NiCo2SnO6 (P-1)
functional: r²SCAN+U+rVV10
computed minimum direct energy gap: 1.07 eV

CsIO3 (P21/m)
functional: r²SCANh
computed minimum direct energy gap: 4.86 eV
computed band gap including spin-orbit coupling: 4.83 eV
crystallographic density Dx: 4.34 g/cm3
ΔE vs. competing phases: 59 meV atom⁻¹
experiment: density = 4.83 g/cm³ (monoclinic); CsIO3 (R3m): band gap = 4.2 eV (powder)

Mg2(SO4)S (I-42d)
functional: r²SCAN+rVV10
computed minimum direct energy gap: 5.00 eV

BiFeMoSbO7 (Cc)
functional: hybrid DFT (HSE06)
computed minimum direct energy gap: 1.61 eV

LuIrO4 (Pnnm)
functional: hybrid DFT (HSE06)
computed minimum direct energy gap: 2.04 eV
crystallographic density Dx: 9.15 g/cm3

AlTiTaO6 (P42nm)
functional: hybrid DFT (HSE06)
computed minimum direct energy gap: 3.67 eV
computed band gap including spin-orbit coupling: 3.67 eV

RuSe2 (Pnnm)
functional: r²SCAN+rVV10
computed minimum direct energy gap: 1.33 eV

CrN (P63/mmc)
functional: hybrid DFT (HSE06)
computed minimum direct energy gap: 2.46 eV

ZnGa2HfS6 (C2/m)
functional: r²SCAN+rVV10
computed minimum direct energy gap: 2.09 eV

CuMoO2 (R-3m)
functional: r²SCAN+U
computed minimum direct energy gap: 2.41 eV

LaYSc2O6 (Pmc21)
functional: hybrid DFT (HSE06)
computed minimum direct energy gap: 6.05 eV

MgGa2GeN4 (Pnma)
functional: DFT (r2SCAN)
computed minimum direct energy gap: 2.67 eV

pseudobrookite-type Ti3O5
functional: hybrid DFT (HSE06)
computed minimum direct energy gap: 1.53 eV
crystallographic density Dx: 4.02 g/cm3
ΔE vs. competing phases: 16 meV atom⁻¹
experiment: Ti3O5 (C2/m): band gap = 0.3 eV (single crystal, 295 K, onset of optical conductivity from polarized reflectivity); Ti3O5 (monoclinic, C2/m): density = 4.24 g/cm³ (X-ray density)

SrY2S4 (C2/m)
functional: hybrid DFT (HSE06)
computed minimum direct energy gap: 3.30 eV
computed band gap including spin-orbit coupling: 3.14 eV
experiment: SrY2S4 (orthorhombic, Pnma): band gap = 3.1 eV

Ni2WO6 (P3)
functional: r²SCAN+U
computed minimum direct energy gap: 1.50 eV

VMoF8 (P-1)
functional: r²SCAN+U+rVV10
computed minimum direct energy gap: 1.51 eV